Computed values

1. cubic TaSTe in F$\bar{4}$3m, no. 216: DFT (PBEsol) (remark: doubtful: the cell is unstable against strain in DFT) elastic constant C11 15.32 GPa, elastic constant C12 66.60 GPa, elastic constant C44 -10.00 GPa
2. hawleyite (cadmium(II) sulfide), ε_[001] = +3%, uniaxial: DFT (PBEsol) lowest optical phonon at the zone centre (negative if imaginary) 229.3 cm⁻¹
3. hexagonal LaBr3 in P63/m, -1.2% biaxial strain in the (0001) plane: vdW-DF2 volume 33.6 Å³/atom; vs experiment: unstrained LaBr3 (P63/m): volume = 30.98 Å³/atom (diffraction)
4. trigonal WNbSe$_3$Te in P3m1, no. 156: rev-vdW-DF2 formation energy -0.58 eV/atom
5. monoclinic Mo$_4$S$_5$Se$_3$ in Cm, no. 8, under biaxial strain of -1.2% in the (100) plane: PET-MAD-S 1.6+D3(BJ) (machine-learned potential) volume 18.4 Å³/atom
6. Pb3H5Br in Cmc21, at 4.5 GPa: SCAN density of states within about 0.4 eV of the Fermi level 0.089 states/eV per atom
7. MgCdZn2Te4 in P3m1: WC calculated smallest direct gap 0.979 eV
8. PdIrSi in P-62m: vdW-DF calculated band gap 0.00 eV